Simulation summary

| Formula | Space group | Method | Average volume per atom [A^3/atom] | experiment |
|---|---|---|---|---|
| PbO2 | Fm-3m | DFT (PBE) | 13 | PbO2 (P42/mnm): volume = 13.88 Å³/atom (diffraction) |
| Rh₃ScB | Pm3̄m | r2SCAN meta-GGA | 14 | volume = 13.56 Å³/atom (diffraction) |
| Sc2RuAl | Fm-3m | r²SCAN+rVV10 | 18 | - |
| cubic CeP₂O₇ | - | r2SCAN meta-GGA | 17 | - |
| Ga₂Fe | I4/mmm | r2SCAN meta-GGA | 13 | - |
| LaZrNb8 | P4/nmm | DFT (PBE) | 20 | - |
| CrBrCl | Cm | r²SCAN+rVV10 | 24 | - |
| Cu₂NiDy₂Si₅ | P4mm | r2SCAN meta-GGA | 16 | - |